Relaxed structures from a DFT study of interstitial Fe in Ge (Fd-3m); neutral

They can include metastable forms, forms that only their symmetry keeps from distorting, and reference structures, such as a clean host or a free molecule. Many lattices were held, and may come from another functional.

A supercell with the defect (1 Fe and 64 Ge atoms, net moment 2 μB), relaxed in r2SCAN:
65
Lattice="0 0 11.3609 0 -11.3609 0 11.3609 0 0" pbc="T T T"
Ge 0.726 -10.668 0.725
Ge 6.389 -10.658 0.716
Ge 3.552 -7.804 0.716
Ge 9.216 -7.795 0.725
Ge 0.718 -4.969 0.716
Ge 6.389 -4.968 0.703
Ge 3.554 -2.132 0.703
Ge 9.224 -2.132 0.716
Ge 4.971 -9.23 2.129
Ge 2.136 -6.386 2.134
Ge 7.798 -6.377 2.143
Ge 4.972 -3.55 2.128
Ge 10.652 -3.55 2.128
Ge 2.146 -0.723 2.143
Ge 7.808 -0.713 2.133
Ge 10.653 -9.231 2.157
Ge 9.225 -10.657 3.55
Ge 3.553 -10.644 3.552
Ge 0.718 -7.803 3.551
Ge 6.389 -7.816 3.552
Ge 3.554 -4.967 3.552
Ge 9.238 -4.968 3.551
Ge 0.704 -2.131 3.551
Ge 6.389 -2.132 3.552
Ge 2.13 -9.23 4.97
Ge 7.813 -9.23 4.969
Ge 4.972 -6.391 4.969
Ge 10.651 -6.391 4.969
Ge 2.129 -3.55 4.969
Ge 7.813 -3.55 4.969
Ge 4.971 -0.709 4.969
Ge 10.652 -0.708 4.969
Ge 0.717 -10.657 6.389
Ge 6.389 -10.644 6.387
Ge 3.554 -7.816 6.387
Ge 9.225 -7.804 6.389
Ge 0.704 -4.968 6.387
Ge 6.389 -4.967 6.387
Ge 3.553 -2.132 6.387
Ge 9.238 -2.131 6.387
Ge 4.971 -9.23 7.81
Ge 10.652 -9.23 7.783
Ge 2.144 -6.377 7.796
Ge 7.808 -6.386 7.806
Ge 4.971 -3.55 7.811
Ge 10.652 -3.55 7.81
Ge 2.135 -0.713 7.806
Ge 7.798 -0.723 7.796
Ge 3.553 -10.657 9.223
Ge 9.215 -10.666 9.215
Ge 0.727 -7.795 9.215
Ge 6.39 -7.803 9.223
Ge 3.553 -4.968 9.236
Ge 9.225 -4.968 9.223
Ge 0.718 -2.131 9.223
Ge 6.389 -2.132 9.236
Ge 4.971 -6.391 10.65
Ge 10.652 -6.362 10.65
Ge 2.13 -3.55 10.65
Ge 7.812 -3.55 10.65
Ge 4.971 -0.709 10.65
Ge 10.651 -0.74 10.65
Ge 2.159 -9.231 10.651
Ge 7.782 -9.231 10.65
Fe 10.652 -9.23 10.651

A supercell with the defect (1 Fe and 216 Ge atoms, net moment 2 μB), relaxed in r2SCAN:
217
Lattice="0 0 17.0413 0 -17.0413 0 17.0413 0 0" pbc="T T T"
Ge 0.725 -16.347 0.723
Ge 6.391 -16.332 0.709
Ge 12.07 -16.342 0.716
Ge 3.555 -13.483 0.718
Ge 9.233 -13.492 0.709
Ge 14.893 -13.474 0.727
Ge 0.721 -10.65 0.715
Ge 6.395 -10.65 0.711
Ge 12.068 -10.648 0.7
Ge 3.554 -7.808 0.71
Ge 9.231 -7.811 0.709
Ge 14.913 -7.813 0.709
Ge 0.711 -4.971 0.709
Ge 6.392 -4.972 0.709
Ge 12.07 -4.975 0.711
Ge 3.555 -2.134 0.703
Ge 9.228 -2.134 0.71
Ge 14.902 -2.136 0.718
Ge 4.974 -14.907 2.133
Ge 10.648 -14.915 2.13
Ge 2.136 -12.066 2.136
Ge 7.813 -12.07 2.131
Ge 13.475 -12.055 2.146
Ge 4.972 -9.228 2.131
Ge 10.65 -9.23 2.13
Ge 16.335 -9.228 2.131
Ge 2.131 -6.388 2.132
Ge 7.81 -6.39 2.131
Ge 13.49 -6.393 2.131
Ge 4.971 -3.551 2.131
Ge 10.648 -3.552 2.131
Ge 16.328 -3.554 2.132
Ge 2.143 -0.723 2.145
Ge 7.808 -0.711 2.132
Ge 13.485 -0.716 2.136
Ge 16.327 -14.907 2.161
Ge 9.233 -10.651 3.55
Ge 6.392 -7.811 3.55
Ge 12.072 -7.813 3.55
Ge 3.552 -4.97 3.55
Ge 9.231 -4.972 3.55
Ge 6.39 -2.132 3.55
Ge 3.555 -16.324 3.554
Ge 9.229 -16.334 3.55
Ge 14.905 -16.342 3.551
Ge 0.72 -13.486 3.551
Ge 6.395 -13.49 3.551
Ge 12.068 -13.501 3.554
Ge 3.555 -10.647 3.554
Ge 14.921 -10.648 3.553
Ge 0.713 -7.809 3.55
Ge 14.911 -4.975 3.551
Ge 0.703 -2.135 3.554
Ge 12.067 -2.135 3.554
Ge 2.131 -14.907 4.976
Ge 7.811 -14.911 4.972
Ge 13.491 -14.915 4.974
Ge 4.972 -12.07 4.973
Ge 10.65 -12.071 4.972
Ge 16.335 -12.071 4.973
Ge 2.129 -9.228 4.973
Ge 7.811 -9.23 4.971
Ge 13.491 -9.23 4.972
Ge 4.97 -6.39 4.971
Ge 10.65 -6.39 4.971
Ge 16.331 -6.391 4.972
Ge 2.13 -3.551 4.972
Ge 7.81 -3.55 4.971
Ge 13.49 -3.552 4.973
Ge 4.971 -0.71 4.972
Ge 10.648 -0.709 4.973
Ge 16.327 -0.711 4.976
Ge 0.711 -16.332 6.389
Ge 6.392 -16.332 6.39
Ge 12.071 -16.334 6.393
Ge 3.554 -13.491 6.393
Ge 9.231 -13.492 6.39
Ge 14.913 -13.492 6.388
Ge 0.713 -10.651 6.393
Ge 6.392 -10.651 6.391
Ge 12.072 -10.652 6.389
Ge 3.552 -7.811 6.39
Ge 9.232 -7.812 6.389
Ge 14.912 -7.811 6.39
Ge 0.711 -4.972 6.39
Ge 6.392 -4.971 6.39
Ge 12.072 -4.972 6.39
Ge 3.551 -2.131 6.389
Ge 9.231 -2.132 6.39
Ge 14.911 -2.134 6.393
Ge 4.971 -14.911 7.812
Ge 10.649 -14.911 7.811
Ge 16.331 -14.911 7.811
Ge 2.131 -12.07 7.814
Ge 7.81 -12.071 7.811
Ge 13.49 -12.07 7.809
Ge 4.97 -9.23 7.812
Ge 10.65 -9.23 7.811
Ge 16.331 -9.229 7.811
Ge 2.13 -6.39 7.811
Ge 7.81 -6.39 7.811
Ge 13.491 -6.39 7.811
Ge 10.65 -3.55 7.811
Ge 16.331 -3.551 7.812
Ge 4.97 -3.55 7.811
Ge 2.13 -0.71 7.81
Ge 7.81 -0.71 7.811
Ge 13.49 -0.711 7.813
Ge 3.552 -16.333 9.228
Ge 9.231 -16.332 9.229
Ge 14.912 -16.332 9.23
Ge 0.711 -13.492 9.23
Ge 6.392 -13.492 9.229
Ge 12.07 -13.491 9.227
Ge 3.552 -10.651 9.231
Ge 9.231 -10.651 9.229
Ge 14.911 -10.65 9.227
Ge 0.711 -7.811 9.229
Ge 6.392 -7.811 9.23
Ge 12.072 -7.811 9.229
Ge 3.552 -4.972 9.229
Ge 9.232 -4.971 9.23
Ge 14.912 -4.972 9.229
Ge 0.712 -2.132 9.227
Ge 6.392 -2.131 9.229
Ge 12.071 -2.132 9.231
Ge 2.13 -14.913 10.649
Ge 7.809 -14.911 10.65
Ge 13.489 -14.908 10.647
Ge 10.648 -12.07 10.649
Ge 16.328 -12.069 10.648
Ge 13.49 -9.228 10.649
Ge 16.331 -6.39 10.65
Ge 13.491 -3.551 10.65
Ge 16.333 -0.71 10.649
Ge 4.971 -12.071 10.65
Ge 2.13 -9.229 10.651
Ge 7.81 -9.23 10.651
Ge 4.97 -6.39 10.651
Ge 10.65 -6.39 10.651
Ge 2.129 -3.551 10.65
Ge 7.81 -3.55 10.651
Ge 4.971 -0.709 10.65
Ge 10.649 -0.71 10.65
Ge 0.719 -16.34 12.068
Ge 6.394 -16.333 12.069
Ge 12.067 -16.325 12.066
Ge 3.555 -13.498 12.067
Ge 9.229 -13.491 12.068
Ge 14.902 -13.483 12.066
Ge 6.39 -10.651 12.07
Ge 0.703 -10.647 12.066
Ge 12.067 -10.647 12.066
Ge 3.551 -7.812 12.07
Ge 9.231 -7.811 12.069
Ge 14.911 -7.809 12.068
Ge 0.712 -4.974 12.069
Ge 6.392 -4.972 12.07
Ge 12.071 -4.97 12.07
Ge 3.555 -2.135 12.066
Ge 9.232 -2.131 12.07
Ge 14.918 -2.135 12.066
Ge 4.973 -14.913 13.492
Ge 10.645 -14.907 13.49
Ge 16.328 -14.908 13.462
Ge 2.143 -12.056 13.479
Ge 7.808 -12.07 13.49
Ge 13.485 -12.066 13.485
Ge 4.971 -9.229 13.492
Ge 10.648 -9.228 13.492
Ge 16.327 -9.226 13.49
Ge 2.13 -6.391 13.491
Ge 7.81 -6.39 13.492
Ge 13.49 -6.388 13.49
Ge 4.971 -3.551 13.492
Ge 10.649 -3.551 13.492
Ge 16.333 -3.552 13.491
Ge 2.135 -0.714 13.487
Ge 7.811 -0.71 13.491
Ge 13.476 -0.723 13.478
Ge 3.553 -16.34 14.903
Ge 9.232 -16.332 14.91
Ge 14.897 -16.347 14.896
Ge 0.725 -13.478 14.896
Ge 6.391 -13.492 14.911
Ge 12.07 -13.486 14.9
Ge 9.229 -10.651 14.908
Ge 14.905 -10.65 14.9
Ge 3.555 -10.648 14.918
Ge 0.711 -7.812 14.911
Ge 6.392 -7.811 14.911
Ge 12.071 -7.809 14.908
Ge 3.552 -4.974 14.91
Ge 9.231 -4.972 14.911
Ge 14.912 -4.971 14.911
Ge 0.718 -2.133 14.902
Ge 6.394 -2.132 14.91
Ge 12.067 -2.135 14.918
Ge 2.159 -14.908 16.335
Ge 7.81 -14.911 16.332
Ge 13.459 -14.908 16.335
Ge 4.974 -12.069 16.336
Ge 10.648 -12.071 16.327
Ge 16.327 -12.04 16.335
Ge 2.131 -9.226 16.335
Ge 7.811 -9.229 16.332
Ge 13.491 -9.228 16.327
Ge 4.971 -6.39 16.332
Ge 10.649 -6.391 16.332
Ge 16.331 -6.39 16.332
Ge 2.13 -3.552 16.329
Ge 7.809 -3.551 16.332
Ge 13.489 -3.554 16.335
Ge 4.972 -0.71 16.329
Ge 10.645 -0.711 16.335
Ge 16.327 -0.739 16.335
Fe 16.309 -14.89 16.352

A supercell with the defect (1 Fe and 64 Ge atoms, net moment 2 μB), relaxed in HSE06 with r2SCAN's correction to the forces for the k-mesh:
65
Lattice="0 0 11.3504 0 -11.3504 0 11.3504 0 0" pbc="T T T"
Ge 0.758 -10.691 0.716
Ge 6.396 -10.651 0.71
Ge 3.555 -7.8 0.713
Ge 0.719 -4.978 0.71
Ge 6.362 -4.945 0.696
Ge 3.543 -2.125 0.705
Ge 9.218 -2.138 0.713
Ge 9.125 -7.706 0.808
Ge 4.97 -9.224 2.123
Ge 10.626 -9.206 2.129
Ge 2.133 -6.381 2.132
Ge 10.642 -3.551 2.123
Ge 4.95 -3.531 2.136
Ge 7.8 -0.714 2.131
Ge 7.718 -6.3 2.214
Ge 2.146 -0.727 2.178
Ge 9.223 -10.651 3.535
Ge 0.719 -7.804 3.536
Ge 3.55 -4.967 3.547
Ge 6.386 -2.13 3.546
Ge 3.563 -10.632 3.553
Ge 6.363 -7.817 3.569
Ge 9.235 -4.944 3.57
Ge 0.7 -2.144 3.552
Ge 2.127 -9.216 4.965
Ge 7.809 -9.225 4.961
Ge 4.95 -6.377 4.983
Ge 10.642 -6.391 4.962
Ge 2.125 -3.547 4.966
Ge 7.797 -3.53 4.983
Ge 4.965 -0.707 4.966
Ge 10.635 -0.708 4.964
Ge 0.733 -10.665 6.364
Ge 6.379 -10.632 6.369
Ge 3.544 -7.809 6.389
Ge 9.218 -7.801 6.376
Ge 0.7 -4.961 6.368
Ge 6.386 -4.967 6.383
Ge 3.557 -2.14 6.373
Ge 9.228 -2.124 6.389
Ge 4.968 -9.216 7.805
Ge 10.655 -9.236 7.754
Ge 7.8 -6.382 7.799
Ge 2.146 -6.335 7.786
Ge 4.965 -3.547 7.806
Ge 10.635 -3.549 7.804
Ge 2.139 -0.72 7.793
Ge 7.754 -0.726 7.787
Ge 3.567 -10.665 9.199
Ge 9.215 -10.69 9.174
Ge 0.759 -7.796 9.173
Ge 6.397 -7.804 9.213
Ge 3.563 -4.961 9.232
Ge 9.223 -4.978 9.212
Ge 0.733 -2.15 9.199
Ge 6.379 -2.144 9.231
Ge 2.178 -9.236 10.627
Fe 10.638 -9.217 10.646
Ge 4.969 -6.391 10.64
Ge 7.808 -3.552 10.639
Ge 2.127 -3.549 10.648
Ge 10.654 -0.761 10.627
Ge 4.967 -0.708 10.648
Ge 7.803 -9.206 10.658
Ge 10.625 -6.384 10.658

A supercell with the defect (1 Fe and 64 Ge atoms, net moment 2 μB), relaxed in HSE06 with r2SCAN's correction to the forces for the k-mesh:
65
Lattice="0 0 11.3504 0 -11.3504 0 11.3504 0 0" pbc="T T T"
Ge 6.383 -10.651 0.718
Ge 3.55 -7.795 0.718
Ge 0.72 -4.965 0.718
Ge 6.376 -4.957 0.699
Ge 3.557 -2.139 0.699
Ge 9.214 -2.131 0.718
Ge 0.758 -10.69 0.757
Ge 9.175 -7.756 0.757
Ge 4.965 -9.221 2.126
Ge 2.133 -6.379 2.134
Ge 4.965 -3.546 2.131
Ge 10.64 -3.546 2.126
Ge 7.797 -0.714 2.134
Ge 10.64 -9.221 2.156
Ge 7.762 -6.343 2.169
Ge 2.168 -0.749 2.169
Ge 9.214 -10.651 3.548
Ge 0.72 -7.795 3.548
Ge 3.551 -4.964 3.549
Ge 6.383 -2.132 3.549
Ge 3.557 -10.633 3.556
Ge 6.376 -7.814 3.556
Ge 9.232 -4.957 3.556
Ge 0.701 -2.139 3.556
Ge 2.125 -9.221 4.967
Ge 7.805 -9.221 4.967
Ge 4.965 -6.382 4.967
Ge 10.64 -6.387 4.967
Ge 2.129 -3.546 4.967
Ge 7.801 -3.546 4.967
Ge 4.965 -0.71 4.967
Ge 10.64 -0.706 4.967
Ge 0.72 -10.651 6.382
Ge 6.376 -10.633 6.374
Ge 3.557 -7.814 6.374
Ge 9.214 -7.795 6.382
Ge 0.701 -4.957 6.374
Ge 6.383 -4.964 6.381
Ge 3.551 -2.132 6.381
Ge 9.232 -2.139 6.374
Ge 4.965 -9.221 7.807
Ge 10.64 -9.221 7.777
Ge 7.797 -6.379 7.799
Ge 2.168 -6.343 7.764
Ge 4.965 -3.546 7.803
Ge 10.64 -3.546 7.807
Ge 2.133 -0.714 7.799
Ge 7.762 -0.749 7.764
Ge 3.55 -10.651 9.212
Ge 9.175 -10.69 9.173
Ge 0.758 -7.756 9.173
Ge 6.383 -7.795 9.212
Ge 3.557 -4.957 9.231
Ge 9.214 -4.965 9.212
Ge 0.72 -2.131 9.212
Ge 6.376 -2.139 9.231
Ge 2.155 -9.221 10.642
Ge 7.775 -9.221 10.642
Fe 10.641 -9.222 10.641
Ge 4.965 -6.387 10.642
Ge 10.64 -6.357 10.642
Ge 2.125 -3.546 10.642
Ge 7.805 -3.546 10.642
Ge 4.965 -0.706 10.642
Ge 10.64 -0.736 10.642

A supercell with the defect (1 Fe and 64 Ge atoms, net moment 2 μB), relaxed in HSE06 with r2SCAN's correction to the forces for the k-mesh:
65
Lattice="0 0 11.3504 0 -11.3504 0 11.3504 0 0" pbc="T T T"
Ge 6.376 -10.646 0.717
Ge 3.53 -7.795 0.707
Ge 9.181 -7.762 0.718
Ge 0.714 -4.957 0.717
Ge 6.389 -4.971 0.708
Ge 3.567 -2.148 0.694
Ge 9.213 -2.112 0.706
Ge 0.804 -10.736 0.806
Ge 4.95 -9.213 2.12
Ge 10.661 -9.241 2.131
Ge 2.122 -6.371 2.135
Ge 4.968 -3.548 2.134
Ge 10.632 -3.531 2.12
Ge 7.791 -0.703 2.135
Ge 7.774 -6.354 2.178
Ge 2.203 -0.783 2.215
Ge 9.215 -10.642 3.537
Ge 0.711 -7.796 3.538
Ge 6.369 -7.816 3.55
Ge 3.549 -4.965 3.546
Ge 9.235 -4.951 3.55
Ge 6.385 -2.129 3.545
Ge 3.577 -10.634 3.571
Ge 0.702 -2.157 3.57
Ge 2.119 -9.218 4.959
Ge 7.794 -9.221 4.965
Ge 4.959 -6.377 4.967
Ge 10.639 -6.376 4.966
Ge 2.126 -3.559 4.984
Ge 7.797 -3.539 4.967
Ge 4.979 -0.708 4.984
Ge 10.637 -0.699 4.958
Ge 0.725 -10.656 6.368
Ge 6.395 -10.642 6.392
Ge 3.554 -7.816 6.368
Ge 9.2 -7.783 6.362
Ge 0.71 -4.976 6.392
Ge 6.38 -4.961 6.377
Ge 3.551 -2.132 6.378
Ge 9.235 -2.135 6.368
Ge 10.633 -9.216 7.737
Ge 4.959 -9.219 7.803
Ge 2.169 -6.363 7.79
Ge 7.789 -6.37 7.8
Ge 4.96 -3.541 7.803
Ge 10.638 -3.54 7.803
Ge 7.781 -0.751 7.79
Ge 2.13 -0.711 7.798
Ge 3.542 -10.646 9.21
Ge 9.19 -10.649 9.168
Ge 0.717 -7.772 9.168
Ge 6.369 -7.786 9.206
Ge 3.558 -4.955 9.232
Ge 9.205 -4.95 9.205
Ge 0.715 -2.124 9.21
Ge 6.372 -2.14 9.232
Fe 10.712 -9.293 10.62
Ge 7.757 -9.219 10.628
Ge 4.957 -6.379 10.65
Ge 10.637 -6.338 10.628
Ge 2.117 -3.54 10.641
Ge 7.797 -3.538 10.649
Ge 4.958 -0.698 10.641
Ge 2.124 -9.251 10.66
Ge 10.67 -0.706 10.66

A supercell with the defect (1 Fe and 64 Ge atoms, net moment 2 μB), relaxed in PBEsol with r2SCAN's correction to the forces for the k-mesh:
65
Lattice="0 0 11.4023 0 -11.4023 0 11.4023 0 0" pbc="T T T"
Ge 0.672 -10.652 0.685
Ge 6.41 -10.694 0.738
Ge 9.293 -7.87 0.714
Ge 0.717 -4.985 0.74
Ge 6.409 -4.984 0.697
Ge 3.571 -2.146 0.703
Ge 3.58 -7.833 0.756
Ge 9.257 -2.155 0.756
Ge 7.831 -6.406 2.122
Ge 4.986 -3.561 2.145
Ge 2.121 -0.697 2.089
Ge 4.991 -9.262 2.175
Ge 10.691 -9.267 2.201
Ge 2.139 -6.398 2.162
Ge 10.686 -3.565 2.176
Ge 7.825 -0.712 2.16
Ge 3.534 -10.695 3.547
Ge 0.717 -2.11 3.548
Ge 9.25 -10.709 3.588
Ge 0.73 -7.824 3.587
Ge 6.443 -7.838 3.568
Ge 3.572 -4.984 3.572
Ge 9.263 -5.018 3.568
Ge 6.41 -2.145 3.571
Ge 2.128 -9.269 5.005
Ge 7.852 -9.249 5.014
Ge 5 -6.41 4.988
Ge 10.674 -6.427 5.014
Ge 7.834 -3.573 4.987
Ge 2.142 -3.53 4.973
Ge 4.954 -0.717 4.972
Ge 10.695 -0.703 5.006
Ge 0.703 -10.679 6.449
Ge 6.377 -10.671 6.377
Ge 3.593 -7.862 6.397
Ge 0.694 -4.953 6.377
Ge 6.413 -4.987 6.417
Ge 9.287 -2.169 6.397
Ge 3.566 -2.141 6.422
Ge 9.275 -7.849 6.473
Ge 2.179 -6.356 7.745
Ge 7.782 -0.753 7.744
Ge 4.986 -3.561 7.85
Ge 2.135 -0.71 7.842
Ge 4.988 -9.263 7.864
Ge 10.693 -9.267 7.918
Ge 7.826 -6.4 7.852
Ge 10.687 -3.564 7.863
Ge 9.173 -10.814 9.26
Ge 3.568 -10.708 9.263
Ge 6.418 -7.833 9.27
Ge 0.838 -7.746 9.262
Ge 3.566 -4.995 9.267
Ge 9.258 -4.993 9.271
Ge 0.73 -2.144 9.262
Ge 6.421 -2.14 9.267
Fe 10.708 -9.28 10.421
Ge 7.82 -9.295 10.676
Ge 2.183 -9.232 10.684
Ge 4.976 -6.419 10.701
Ge 10.72 -6.394 10.679
Ge 2.134 -3.572 10.695
Ge 7.844 -3.55 10.701
Ge 10.657 -0.76 10.682
Ge 4.996 -0.71 10.694

A supercell with the defect (1 Fe and 64 Ge atoms, net moment 2 μB), relaxed in PBEsol with r2SCAN's correction to the forces for the k-mesh:
65
Lattice="0 0 11.4023 0 -11.4023 0 11.4023 0 0" pbc="T T T"
Ge 0.73 -10.707 0.728
Ge 6.419 -10.696 0.717
Ge 3.56 -7.834 0.717
Ge 9.249 -7.823 0.728
Ge 0.719 -4.993 0.717
Ge 6.412 -4.987 0.704
Ge 3.566 -2.141 0.704
Ge 9.26 -2.135 0.717
Ge 4.988 -9.263 2.135
Ge 2.142 -6.408 2.144
Ge 4.988 -3.562 2.138
Ge 10.689 -3.562 2.135
Ge 7.833 -0.717 2.144
Ge 10.689 -9.263 2.151
Ge 7.823 -6.398 2.154
Ge 2.152 -0.727 2.154
Ge 3.566 -10.683 3.565
Ge 9.26 -10.696 3.558
Ge 0.719 -7.834 3.558
Ge 6.412 -7.847 3.565
Ge 3.567 -4.987 3.565
Ge 9.273 -4.987 3.565
Ge 0.706 -2.141 3.565
Ge 6.412 -2.142 3.565
Ge 2.133 -9.263 4.989
Ge 7.842 -9.263 4.989
Ge 4.988 -6.414 4.989
Ge 10.689 -6.417 4.989
Ge 2.136 -3.562 4.989
Ge 7.839 -3.562 4.989
Ge 4.988 -0.711 4.989
Ge 10.689 -0.708 4.989
Ge 0.719 -10.696 6.417
Ge 6.412 -10.683 6.411
Ge 3.566 -7.847 6.411
Ge 9.26 -7.834 6.417
Ge 0.706 -4.987 6.411
Ge 6.412 -4.987 6.41
Ge 3.567 -2.142 6.41
Ge 9.273 -2.141 6.411
Ge 4.988 -9.263 7.844
Ge 10.689 -9.263 7.827
Ge 2.152 -6.398 7.825
Ge 7.833 -6.408 7.835
Ge 4.988 -3.562 7.841
Ge 10.689 -3.562 7.844
Ge 2.142 -0.717 7.835
Ge 7.823 -0.727 7.825
Ge 9.249 -10.707 9.247
Ge 0.73 -7.823 9.247
Ge 3.56 -10.696 9.258
Ge 6.419 -7.834 9.258
Ge 3.566 -4.987 9.271
Ge 9.26 -4.993 9.258
Ge 0.719 -2.135 9.258
Ge 6.412 -2.141 9.271
Ge 2.15 -9.263 10.691
Ge 7.826 -9.263 10.691
Fe 10.69 -9.264 10.69
Ge 4.988 -6.417 10.691
Ge 10.689 -6.4 10.691
Ge 2.133 -3.562 10.691
Ge 7.842 -3.562 10.691
Ge 4.988 -0.708 10.691
Ge 10.689 -0.724 10.691
